{"compound": "Al2CoNi", "space_group": "P4/mmm, No. 123", "system": "(1 1 0) surface, 8.0 Å film", "method": "PBE", "work function φ [eV]": 4.81}
{"compound": "Cl6ScY", "space_group": "R3, No. 146", "method": "PBE", "remark": "doubtful: it includes the strain energy of another functional's geometry", "formation enthalpy [eV atom⁻¹]": -2.28}
{"compound": "CdI2-type iron(II) iodide", "system": "two-dimensional structure, 2 layers", "method": "rev-vdW-DF2", "remark": "not the ground state", "work function φ [eV]": 5.15}
{"compound": "Ge2HfO16Si4Sn", "space_group": "C2, No. 5", "method": "r²SCAN", "remark": "doubtful: it includes the strain energy of another functional's geometry", "enthalpy of mixing ΔH_mix from the C2 end members SnGeSi2O8 and HfGeSi2O8 [meV/atom]": 0.275}
{"compound": "P4Sr3", "space_group": "Fdd2, No. 43", "system": "(0 1 0) surface, 12.9 Å film", "method": "PBE+D3(BJ)", "conduction band minimum below the vacuum level [eV]": 2.29}
{"compound": "GaInSSe", "space_group": "R3m, No. 160", "system": "two-dimensional structure, 3 layers", "method": "r²SCAN+rVV10", "calculated VBM–CBM gap [eV]": 1.32}
{"compound": "Mg2O4Zr", "space_group": "I-42d, No. 122", "system": "point defect N_O, 12.5% N", "method": "r²SCAN", "net magnetic moment of the simulation cell (spin only) [Bohr magnetons]": 1, "maximum local spin moment [Bohr magnetons]": 0.638}
{"compound": "Zr2TiSnN4Cl4", "space_group": "Fmm2", "system": "sheet, 1 layer", "method": "r²SCAN+D3(BJ)", "formation enthalpy [eV atom⁻¹]": -1.53}
{"compound": "BiSbTe3", "system": "two-dimensional structure", "method": "PW91", "ionisation energy [eV]": 5.14}
{"compound": "ordered Hf0.5Ti0.5Si2", "space_group": "P2/c, No. 13", "system": "(0 0 1) surface, 6.3 Å film", "method": "PET-OMAD-S (machine-learned potential)", "specific surface energy [J/m^2]": 2.28}
{"compound": "zinc tin nitride", "space_group": "P-6m2, No. 187", "system": "point defect O_i^×, 32-atom cell", "method": "PBE", "maximum host-atom displacement [Å]": 0.568}
{"compound": "Ge2MoSi2Ta", "space_group": "Amm2, No. 38", "method": "PW91", "calculated VBM–CBM gap [eV]": 0.00}
{"compound": "AgAu2", "space_group": "Immm", "method": "PBEsol", "DOS within ~0.4 eV of E_F [states/eV per atom]": 0.264}
{"compound": "LiScSn", "space_group": "F-43m, No. 216", "system": "point defect Sc_Sn^×, 24-atom cell", "method": "PBE", "DOS within ~0.4 eV of E_F [states/eV per atom]": 0.586}
{"compound": "β-Ge3N4", "space_group": "P63/m", "system": "B substituting for Ge, 1 in 12", "method": "PBE", "remark": "doubtful: the moment doesn't fit the electron count, so bands are partly filled on this k-mesh", "net magnetic moment of the simulation cell (spin only) [Bohr magnetons]": 0.853, "maximum local spin moment [Bohr magnetons]": 0.180}
{"compound": "ZrTi2O", "space_group": "Cmmm", "method": "PBE", "lattice parameter a [Å]": 4.674, "b-axis lattice constant [Å]": 8.426, "c-axis lattice parameter [Å]": 3.037, "density ρ [g cm⁻³]": 5.635, "average nearest-neighbour interatomic distance [Å]": 2.152, "shortest interatomic distance [Å]": 2.091}
{"compound": "ordered W0.5Mo0.5Si2", "space_group": "Cmme, No. 67", "system": "(1 1 0) surface, 7.8 Å film", "method": "PBEsol", "specific surface energy [J/m^2]": 2.80}
{"compound": "zinc-blende silicon carbide", "system": "(1 1 0) surface, 4.6 Å film, hydrogen-capped", "method": "PBEsol", "calculated min. direct gap [eV]": 2.749, "experiment": "bulk SiC (3C, F-43m): smallest direct gap = 6.0 eV (298 K)"}
{"compound": "MoSSe", "system": "sheet", "method": "PBE", "remark": "doubtful", "conduction band minimum below the vacuum level [eV]": 4.33}
{"compound": "Fe2PdPt", "space_group": "P4/mmm, No. 123", "method": "PBE", "net magnetic moment μ [μB per atom]": 1.64}
{"compound": "ordered Mg0.25Zn0.75O", "space_group": "P-43m, No. 215", "method": "PET-MAD-S 1.6 (machine-learned potential)", "K_0 [GPa]": 140}
{"compound": "CN5Ti6", "space_group": "C2/m, No. 12", "method": "PBE", "average volume per atom [Å³ per atom]": 9.7}
{"compound": "CGeSn2", "space_group": "R3m, No. 160", "system": "(11-20) surface, 7.8 Å film", "method": "PBE+D3(BJ)", "conduction band minimum below the vacuum level [eV]": 4.05}
{"compound": "ordered In0.75Ga0.25Te", "space_group": "Pm, No. 6", "system": "two-dimensional structure, 2 layers", "method": "PBE+D3(BJ)", "remark": "doubtful", "conduction band minimum below the vacuum level [eV]": 4.16}
{"compound": "MnP-type iridium monosilicide", "method": "LDA", "formation enthalpy [eV atom⁻¹]": -0.73, "experiment": "formation enthalpy = -127.6 kJ/mol (powder, high-temperature mixing calorimetry)"}
{"compound": "rock-salt ZnO", "space_group": "Fm-3m", "method": "PBE+D3(BJ)", "average volume per atom [Å³ per atom]": 9.9, "experiment": "ZnO (P63mc): volume = 11.90 Å³/atom (293 K, diffraction)"}
{"compound": "orthorhombic germanium monosulfide", "space_group": "Pnma, No. 62", "system": "two-dimensional structure, 3 layers", "method": "rev-vdW-DF2", "conduction band minimum below the vacuum level [eV]": 3.78, "experiment": "GeS (Pnma): electron affinity = 4.11 eV (photoemission ionisation energy minus band gap)"}
{"compound": "AlCd", "space_group": "R-3m, No. 166", "system": "(10-10) surface, 6.0 Å film", "method": "PBEsol+D3(BJ)", "remark": "doubtful: it includes the strain energy of another functional's geometry", "specific surface energy [J/m^2]": 1.15}
{"compound": "HfNiSi2", "space_group": "Pmn2_1, No. 31", "system": "point defect Pd_Ni, 25% Pd", "method": "r²SCAN", "DOS within ~0.4 eV of E_F [states/eV per atom]": 0.286}
{"compound": "HfSTe3W", "system": "point defect V_S^× in a sheet, 36-atom cell", "method": "PBEsol", "separation of the outermost nuclei along the surface normal [Å]": 4.031, "avg. 1NN radial relaxation around the defect (+ outward, − inward) [Å]": -0.083, "maximum host-atom displacement [Å]": 0.180}
{"compound": "Pt3PdGe2Si2", "space_group": "Pm", "system": "neutral Ge vacancy (next to 1 Pd, 5 Pt and 2 Si), 32-atom cell", "method": "PBEsol", "DOS within ~0.4 eV of E_F [states/eV per atom]": 0.251}
{"compound": "Ti2CoCuSb2", "space_group": "R3m", "system": "(11-20) surface, 8.4 Å film", "method": "PBEsol", "average nearest-neighbour interatomic distance [Å]": 2.464, "geometric slab thickness excluding atomic radii [Å]": 6.691, "shortest interatomic distance [Å]": 2.291}